Calculations on Al2PAs in P-4m2 with DFT-LDA yield a volume of 21.1 Å³ per atom.
With MACE-MPA-0+D3(BJ) (machine-learned potential), we obtain for Mg5O7Zn2 in C2/m, #12 an energy of formation of -2.55 eV per atom.
Calculations on Al3As8B5 in Cm, #8 (+2% biaxial strain in the (010) plane, other dimensions held) with vdW-DF yield a density of states within about 0.4 eV of the Fermi level of 0.093 states/eV per atom.
With GGA-PBEsol, we obtain for NiTe4V in P21/m, #11 (+2.4% uniaxial strain along [010]) a longest distance from Te to its first shell of neighbours of 2.717 Å and a mean transverse strain of -0.937 %.
Calculations on CdZrCSe in P3m1 (+2% uniaxial strain along [0001], other dimensions held) with SevenNet-l3i5 (machine-learned potential) yield an energy relative to the unstrained cell of 1.674 meV/atom and a uniaxial stress, positive in tension of 1.071 GPa.
With PBE+D3(BJ), we obtain for Cl3Hf in P63/mcm, #193 (at 1 GPa) (remark: doubtful) a density of states within about 0.2 eV of the Fermi level of 0.358 states/eV per atom.
Calculations on CFe4PbTi2 in R-3m, #166 with PET-OMat-S (machine-learned potential) yield a lowest optical phonon at the zone centre (negative if imaginary) of -293.3 cm⁻¹.
Calculations on La5Pb3Br in P63/mcm with PET-OMat-S (machine-learned potential) yield a lowest optical phonon at the zone centre (negative if imaginary) of 31.77 cm⁻¹.
With PET-OMat-S (machine-learned potential), we obtain for F6NiW in R-3, #148 (remark: without LO-TO splitting) a top optical phonon of 624 cm⁻¹.
With PBE0@PBE, we obtain for MoS2Se2W in P3m1, #156 (at 1.5 GPa) a calculated band gap of 1.72 eV. Measurements on MoS2Se2W (alloy, P63/mmc) find an optical gap of 1.74 eV (nanostructure, UV-Vis absorbance).
Calculations on AgAl12CuIr2 in P3m1, #156 with vdW-DF-C09 yield a density of states within about 0.4 eV of the Fermi level of 0.310 states/eV per atom.
With GGA-PBE, we obtain for TiAl in P4/mmm (on the lattice of MnAl) a mean distance to the nearest neighbour of 2.615 Å and a mean distance from the Ti site to its 12 nearest neighbours of 2.659 Å.
With HSE06 hybrid DFT, we obtain for rutile O2Sn (-0.8% uniaxial strain along [001]) a calculated band gap of 2.89 eV. Experiment gives unstrained O2Sn (rutile, P42/mnm) a band gap of 3.8 eV (powder, UV-vis-NIR diffuse reflectance).
Calculations on LiNaNbO6Ta in R3, #146 with GGA-PBE yield a volume of 11.7 Å³ per atom.
Calculations on Cd2MgS4Zn in P3m1, #156 (P3m1 order with 20% unlike pairs) with MACE-MPA-0 (machine-learned potential) yield a volume of 24.0 Å³ per atom.
With r2SCAN meta-GGA, we obtain for CHf3N3Ti in P4mm, #99 a calculated band gap of 0.00 eV.
With HSEsol, we obtain for GaInSb2 in F-43m, #216 (remark: doubtful: it includes the strain energy of another functional's geometry) an energy relative to the R3m order of 0.557 meV/atom.
Calculations on SnGe2C in P-6m2 with PET-OMAD-S (machine-learned potential) yield a volume of 19.2 Å³ per atom.
Calculations on CrFeLaO4 in R3m, #160 (on the lattice of LuFeCrO4) with MS2 yield a calculated band gap of 0.00 eV.
Calculations on δ′-NNb in P63/mmc, #194 (at 15 GPa) with GGA-PBEsol yield a volume of 10.0 Å³ per atom. In the lab, NNb (P63/mmc) at ambient pressure shows a volume of 10.55 Å³/atom (diffraction).
Calculations on tetragonal CdCu2GeSe4 (-3.6% biaxial strain in the (001) plane) with GGA-PBEsol yield a calculated band gap of 0.00 eV. As measured, unstrained CdCu2GeSe4 (tetragonal stannite, I-42m) has a band gap of 1.2 eV (single crystal, 300 K, optical absorption).
Calculations on HfNb3O8 in Immm, #71 (-2.4% biaxial strain in the (001) plane) with r2SCAN meta-GGA yield a volume of 11.5 Å³ per atom.
Calculations on AgSeTeZr in R3m, #160 (at 6 GPa) with GGA-PBEsol yield a calculated band gap of 0.00 eV.
With rigid-ion Morse (force field), we obtain for clinopyroxene GeMgO3 in C2/c, #15 (+2.4% uniaxial strain along [001]) an energy relative to the unstrained cell of -2.502 meV/atom and a uniaxial stress, positive in tension of -2.362 GPa.